Calculations on Sn4Fe4Os3RuZr4 [P-43m] with PET-OMat-S (machine-learned potential) yield a formation energy from the elements of -0.3 eV atom⁻¹. With r²SCAN+SOC, we obtain for VTaSi(100) [P4/nmm] (5.3 Å thin film) a calculated band-gap energy of 0.0 eV. With DFT-HSE06, we obtain for GaPd2SrSi [P4/nmm] (remark: doubtful: it includes the strain energy of another functional's geometry) a formation energy from the elements of -0.8 eV atom⁻¹. With DFT-r2SCAN, we obtain for a neutral V vacancy in a sheet of VSe2H (48-atom cell) a thickness between the outermost atoms of 3.372 Å, an avg. 1NN radial relaxation around the defect (+ outward, − inward) of 0.122 Å and a greatest distance moved by any host atom of 0.122 Å. With DFT-r2SCAN, we obtain for Bi2NbCaO8(010) [Cmmm] (3.6 Å thin film) a γ_surf of 1.2 J m-2. Calculations on TaZr2C2N [P3m1] with DFT-PBEsol yield a lowest q = 0 optical phonon frequency ν_opt (minus sign if imaginary) of 106.0 cm-1. Calculations on BiAgSr [P4/nmm] with DFT-r2SCAN yield a cell volume per atom of 30 Å³ per atom. As measured, BiAgSr (P63/mmc) has a volume of 29.10 Å³/atom (diffraction). Calculations on Cu5Pd2Rh(100) [I4/mmm] (3.8 Å thin film) with DFT-PBEsol yield a γ_surf of 1.9 J m-2.